Computed values

According to PET-OMat-S+D3(BJ) (machine-learned potential), ordered CdSe₀.₆Te₀.₄ (No. 44) has a volume of 30.9 Å^3/atom.
At the r²SCAN+rVV10 level, ZnInAlO₄ (No. 74) shows a volume of 11.0 Å^3/atom.
According to DFT (r2SCAN), Al3P2As (Imm2) has a volume of 21.2 Å^3/atom.
According to DFT (PBEsol), YInSc3AlN6 (Cm) has a volume of 11.6 Å^3/atom.
According to r²SCAN+D3(BJ), Sb2S3 (R-3m) has a volume of 24.2 Å^3/atom. When Sb2S3 (Pnma) is measured, the volume is 24.25 Å³/atom (diffraction).
According to DFT (LDA), ordered Sc₀.₇₅Al₀.₂₅N (No. 215) has a volume of 12.9 Å^3/atom.
At the DFT (r2SCAN) level, ordered AlP₀.₅As₀.₅ (No. 31) shows a volume of 21.6 Å^3/atom.
According to PBE+D3(BJ), Sn₃SSe₅ (No. 8) has a volume of 25.0 Å^3/atom.
According to PBE+D3(BJ), ordered Sb₂Se₀.₅S₂.₅ (No. 8) has a volume of 24.1 Å^3/atom.
According to MACE-MPA-0 (machine-learned potential), FeNiB₂ (No. 11) has a volume of 7.9 Å^3/atom.
At the rigid-ion Morse (force field) level, alpha-quartz GeO2 (P3121) shows a volume of 16.6 Å^3/atom. Experiment gives it a volume of 13.54 Å³/atom (298 K, diffraction).
According to DFT (PBEsol), D022 niobium trialuminide has a volume of 15.7 Å^3/atom.
At the DFT (LDA) level, Sb4SeS3Te2 (Pm) shows a volume of 26.3 Å^3/atom.
According to DFT (PBEsol), lithium metaborate (No. 14) has a volume of 9.3 Å^3/atom. Experimentally, it has a volume of 9.26 Å³/atom (diffraction).
According to PET-MAD-S 1.6 (machine-learned potential), TiPtSi₂ (No. 31) has a volume of 14.3 Å^3/atom.
At the DFT (PBE) level, Hg2ZnS2Se (P3m1) shows a volume of 25.8 Å^3/atom.